Calculated properties

In experiments on NiFe (tetrataenite, P4/mmm) at ambient pressure, the density is 8.275 g/cm³ (calculated from cell). According to PBE, NiFe (Pm$\bar{3}$m) (at p = 2.5 GPa) has a length of lattice vector a of 2.845 Å, a density ρ of 8.262 g/cm3, an average nearest-neighbour interatomic distance of 2.464 Å, a minimum first-shell distance around Ni of 2.464 Å, a distance from Ni to its farthest first-shell neighbor of 2.464 Å and a volume change of -1.372 %.
According to EAM (force field), Fe$_9$Pt$_2$Pd (P4/mmm) has a lowest zone-center optical phonon frequency (negative if imaginary) of 73.37 cm-1.
At the PBEsol level, LiMg$_2$ (P6$_3$/mmc) (under uniaxial strain of +2% in the [0001] direction, other dimensions fixed) (remark: doubtful) shows a density of states within about 0.2 eV of the Fermi energy of 0.388 states/eV per atom.
At the PBEsol level, Na$_3$AsSe$_4$ (I$\bar{4}$3m) (lattice parameters set to Na$_3$PSe$_4$ values) (remark: without LO-TO splitting) shows a highest phonon wavenumber at q = 0 (without LO–TO splitting) of 280 cm-1.
According to PBE, Ba2YInTe5 (Cmc21) has a heat of formation of -1.32 eV per atom.
In the lab, PbTiO3 (distorted CaTiO3 type, P4mm) shows a formation enthalpy of -2.485 eV/atom (298 K). According to LDA, PbTiO$_3$ (I4/mcm) has a heat of formation of -2.68 eV per atom.
At the HSE06@PBE level, Sn$_3$Ge$_2$SiN$_8$ (Pm) (-1.5% [100] uniaxial strain) shows a computed minimum direct energy gap of 2.048 eV.
According to PBEsol, InAlN$_2$ (P3m1) (at p = 20 GPa) has a length of lattice vector a of 3.186 Å, a c-axis lattice parameter of 5.307 Å, a density ρ of 6.043 g/cm3, an average nearest-neighbour interatomic distance of 1.892 Å, a minimum first-shell distance around In of 2.038 Å and a distance from In to its farthest first-shell neighbor of 2.099 Å.
In the lab, unstrained Bi (R-3m) shows a volume of 35.38 Å³/atom (diffraction). At the PW91 level, rhombohedral Bi (R-3m) (+3% uniaxial strain along [1-100]) (remark: doubtful: this method may have relaxed the cell to another structure than the given one) shows a V/N of 37.3 Å³/atom.
At the r²SCAN+rVV10 level, InSbSe2Te (R3m) shows a conduction-band effective mass of 0.21 m_e.
At the PBEsol level, a two-dimensional (2D) nanosheet of HfZrSe$_6$ (biaxial strain ε$_∥$ = +1%) shows a strain energy of 1.696 meV/atom and an average in-plane stress σ$_{2D}$ (+ tensile, − compressive) of 1.159 N/m.
According to PET-MAD-S 1.6 (machine-learned potential), ScAlO$_3$ (R3c) (at p = 2.5 GPa) has a lowest zone-center optical phonon frequency (negative if imaginary) of 247.3 cm-1.
According to r²SCAN+D3(BJ), Ru11Rh (Amm2) (-1.2% biaxial strain in the (010) plane) has a V/N of 13.1 Å³/atom.
According to rigid-ion Morse (force field), Zr$_3$TiO$_8$ (I$\bar{4}$2m) (biaxial ε$_∥$ = -0.75%, (001) plane) has a strain energy of 2.495 meV/atom and a ⟨σ$_∥$⟩ (tension positive) of -4.819 GPa.
According to LDA, PbSnAs$_2$ (P$\bar{6}$m2) (lattice parameters set to PbSnSb$_2$ values) has a computed band gap of 0.00 eV.
According to PBEsol, a two-dimensional (2D) nanosheet of WSeTe (+2% in-plane uniaxial strain perpendicular to the shortest lattice vector) has a length of lattice vector a of 3.366 Å, a b of 5.940 Å, an average nearest-neighbour interatomic distance of 2.589 Å, a distance between the outermost atomic planes of 3.740 Å, a minimum first-shell distance around W of 2.529 Å and a distance from W to its farthest first-shell neighbor of 2.717 Å.
According to HSE06, a two-dimensional (2D) nanosheet of SnPbSe$_2$ has a computed minimum direct energy gap of 1.562 eV.
At the PET-MAD-S 1.6 (machine-learned potential) level, AuCuSn2 (P-3m1) (-2.4% biaxial strain in the (10-10) plane, other dimensions held) shows a strain energy of 14.79 meV/atom and a ⟨σ$_∥$⟩ (tension positive) of -5.074 GPa.
At the r²SCAN level, Ba$_2$ZrTiO$_6$ (P4/mmm) (initial symmetry Pmm2) (remark: doubtful: it includes the strain energy of another functional's geometry) shows a heat of formation of -3.51 eV per atom.
According to r²SCAN, Ta$_5$Nb$_3$C$_8$ (R$\bar{3}$m) has a density of states within about 0.4 eV of the Fermi energy of 0.323 states/eV per atom.
At the PBE level, CsLiMoO$_4$ (I$\bar{4}$) shows a V/N of 21.3 Å³/atom.
According to MACE-MPA-0 (machine-learned potential), Fe3IrPt3Ni5 (Pmmm) has a modulus of rigidity (Hill average) of 95.29 GPa, a Hill-averaged Young's modulus of 250.0 GPa, a polycrystalline Poisson's ratio ν (Hill average) of 0.312, a polycrystalline longitudinal sound velocity of 5.124 km s⁻¹, a v$_t$ (polycrystal) of 2.680 km s⁻¹ and an elastic Debye temperature θ$_D$ of 380.4 K.
In the lab, unstrained PdSe2O5 (C2/c) shows a volume of 14.49 Å³/atom (193 K, diffraction). According to rev-vdW-DF2, PdSe$_2$O$_5$ (C2/c) (biaxial ε$_∥$ = -3%, (010) plane) has a V/N of 13.9 Å³/atom.
According to SevenNet-l3i5 (machine-learned potential), In5GaN6 (Cm) has a lowest zone-center optical phonon frequency (negative if imaginary) of 86.92 cm-1.
At the r²SCAN level, In$_2$PSb (P3m1) (remark: without LO-TO splitting) shows a highest phonon wavenumber at q = 0 (without LO–TO splitting) of 296 cm-1.
According to PBEsol, TiNiSi$_4$ (R$\bar{3}$m) (-3% [1$\bar{1}$00] uniaxial strain) has a c-axis lattice parameter of 22.73 Å, a density ρ of 4.241 g/cm3, an average nearest-neighbour interatomic distance of 2.347 Å, a minimum first-shell distance around Ni of 2.291 Å, a distance from Ni to its farthest first-shell neighbor of 2.339 Å and a mean transverse strain ε$_{trans}$ of 0.957 %.
According to PBE, Hf2Zr3O10 (R-3m) (+3% biaxial strain in the (11-20) plane) has a c-axis lattice parameter of 45.49 Å, a density ρ of 7.660 g/cm3, an average nearest-neighbour interatomic distance of 2.203 Å, a minimum first-shell distance around O of 2.196 Å, a distance from O to its farthest first-shell neighbor of 2.296 Å and a (11$\bar{2}$0) out-of-plane strain of -2.564 %.
According to r²SCAN, ZrTaCu$_2$ (P4mm) (at p = 6 GPa) has a density of states within about 0.4 eV of the Fermi energy of 0.800 states/eV per atom.
According to WC, Au2O3I (R-3m) has a V/N of 17.0 Å³/atom.
As measured, BaZrS3 (Pnma) has a static permittivity of 80 (distorted perovskite (GdFeO3 type), single crystal, impedance spectroscopy). At the r²SCAN level, perovskite BaZrS$_3$ (remark: doubtful) shows a static relative permittivity of 25.2.
According to r²SCAN+rVV10, BeSO4 (F-43m) (remark: doubtful) has a direction-averaged hole mass m$_h$ (harmonic mean) of 1.730 m_e.
According to PBEsol, CuInO$_3$ (R3m) (-2.4% [0001] uniaxial strain) has a length of lattice vector a of 3.432 Å, a c-axis lattice parameter of 16.56 Å, a density ρ of 6.677 g/cm3, an average nearest-neighbour interatomic distance of 1.928 Å, a minimum first-shell distance around In of 2.150 Å and a distance from In to its farthest first-shell neighbor of 2.226 Å.